{"compound": "sulvanite Cu3VS4", "space_group": "P-43m", "method": "PBE", "atomic volume [Å³ per atom]": 20.1, "observed": "volume 19.59 Å³/atom (diffraction)"}
{"compound": "Ag2CuSn", "space_group": "Pmm2", "method": "PBEsol", "atomic volume [Å³ per atom]": 16.8}
{"compound": "ordered In0.4Ga0.6As", "space_group": "R3m, no. 160", "system": "+1.5% biaxial strain in the (0001) plane", "method": "PBEsol", "atomic volume [Å³ per atom]": 25.4}
{"compound": "ordered GaP0.5As0.5", "space_group": "Cmm2, no. 35", "system": "-3% uniaxial strain along [100]", "method": "PBEsol", "atomic volume [Å³ per atom]": 21.0}
{"compound": "NiAl7 intermetallic", "space_group": "P-6m2, no. 187", "system": "+0.75% biaxial strain in the (0001) plane", "method": "BLYP", "atomic volume [Å³ per atom]": 16.9}
{"compound": "barium lead zirconium oxide BaPb2Zr3O9", "space_group": "Amm2, no. 38", "method": "MACE-MPA-0 (machine-learned potential)", "atomic volume [Å³ per atom]": 15.3}
{"compound": "ordered Cd0.2Mg0.8S", "space_group": "R3m, no. 160", "method": "r2SCAN", "atomic volume [Å³ per atom]": 23.1}
{"compound": "LaMnC2", "space_group": "P41", "method": "PBE", "atomic volume [Å³ per atom]": 14.3}
{"compound": "CsCl-type ScRu", "system": "+3% biaxial strain in the (111) plane", "method": "LDA", "atomic volume [Å³ per atom]": 15.9, "observed": "unstrained ScRu (Pm-3m): volume 16.43 Å³/atom (diffraction)"}
{"compound": "Cd3SeTe2", "space_group": "I-4m2", "system": "at 4.5 GPa", "method": "MACE-MPA-0+D3(BJ) (machine-learned potential)", "atomic volume [Å³ per atom]": 30.1}
{"compound": "cesium silver oxide CsAgO", "space_group": "Cmcm, no. 63", "method": "MACE-MPA-0 (machine-learned potential)", "atomic volume [Å³ per atom]": 30.7, "observed": "CsAgO (I4/m): volume 27.01 Å³/atom (diffraction)"}
{"compound": "Ti2NbCo4Al5 intermetallic", "space_group": "Pm, no. 6", "system": "-1.5% biaxial strain in the (100) plane", "method": "MACE-MPA-0 (machine-learned potential)", "atomic volume [Å³ per atom]": 13.5}
{"compound": "Cd3Bi2", "space_group": "Pn-3m", "method": "PET-OMat-S (machine-learned potential)", "atomic volume [Å³ per atom]": 35.2}
{"compound": "fluorite hafnium oxide", "method": "r2SCAN", "atomic volume [Å³ per atom]": 10.6, "observed": "volume 11.15 Å³/atom (diffraction)"}
{"compound": "PbCdSeTe", "space_group": "R3m", "system": "+1.6% uniaxial strain along [0001]", "method": "r2SCAN", "atomic volume [Å³ per atom]": 28.8}
{"compound": "bismuth monotelluride (BiTe)", "space_group": "Fm-3m, no. 225", "method": "LDA", "atomic volume [Å³ per atom]": 32.4, "observed": "volume 33.85 Å³/atom (diffraction)"}
{"compound": "TiCo intermetallic", "space_group": "P-6m2, no. 187", "method": "EAM (force field)", "remark": "doubtful: it relaxed to a cell whose proportions differ from the given one's by over 8%", "atomic volume [Å³ per atom]": 14.4}
{"compound": "strontium aluminum niobate (Sr2AlNbO6)", "space_group": "P4/mmm, no. 123", "method": "PBE", "atomic volume [Å³ per atom]": 12.3}
{"compound": "ordered Mo0.5W0.5O3", "space_group": "P4/mmm, no. 123", "system": "+0.5% biaxial strain in the (001) plane", "method": "r2SCAN", "atomic volume [Å³ per atom]": 13.8}
{"compound": "Sr2RuSnO6", "space_group": "P4/mmm", "method": "MACE-MPA-0 (machine-learned potential)", "remark": "not the ground state", "atomic volume [Å³ per atom]": 13.3}
{"compound": "ordered Si0.375Ge0.625", "space_group": "Cm, no. 8", "method": "r2SCAN", "atomic volume [Å³ per atom]": 21.7}
{"compound": "ZrAl3-type Pd3In", "space_group": "I4/mmm", "method": "PET-OMat-S (machine-learned potential)", "atomic volume [Å³ per atom]": 16.4}
{"compound": "sodium titanium tungsten oxide Na2TiWO6", "space_group": "P4/mmm, no. 123", "method": "PBEsol", "atomic volume [Å³ per atom]": 11.5}
{"compound": "ordered AlSb0.25P0.75", "space_group": "P-43m, no. 215", "system": "-1% uniaxial strain along [001]", "method": "AM05", "atomic volume [Å³ per atom]": 22.4}
{"compound": "Cd2SnGeAs4", "space_group": "C2", "method": "PBEsol", "atomic volume [Å³ per atom]": 26.5}
{"compound": "lead silicide PbSi2", "space_group": "I-4m2, no. 119", "method": "PBE", "atomic volume [Å³ per atom]": 26.8}
{"compound": "Zr3Nb2C5", "space_group": "I4/mmm", "system": "at 5 GPa", "method": "PET-MAD-S 1.6 (machine-learned potential)", "atomic volume [Å³ per atom]": 12.0}
{"compound": "Hf2CN", "space_group": "P4/mmm, no. 123", "method": "PBE", "atomic volume [Å³ per atom]": 12.1}
{"compound": "L12 Fe3Pt", "method": "r2SCAN", "atomic volume [Å³ per atom]": 13.1, "observed": "volume 12.97 Å³/atom (diffraction)"}
{"compound": "calcium magnesium oxide Ca3MgO4", "space_group": "P4/mmm, no. 123", "method": "r2SCAN+rVV10", "atomic volume [Å³ per atom]": 12.7}
{"compound": "GaInO3 II", "method": "PET-OMAD-S (machine-learned potential)", "atomic volume [Å³ per atom]": 11.6, "observed": "volume 11.42 Å³/atom (diffraction)"}
{"compound": "thallium vanadium selenide Tl3VSe4", "space_group": "I-43m, no. 217", "system": "-1.5% biaxial strain in the (001) plane", "method": "LDA", "atomic volume [Å³ per atom]": 26.6}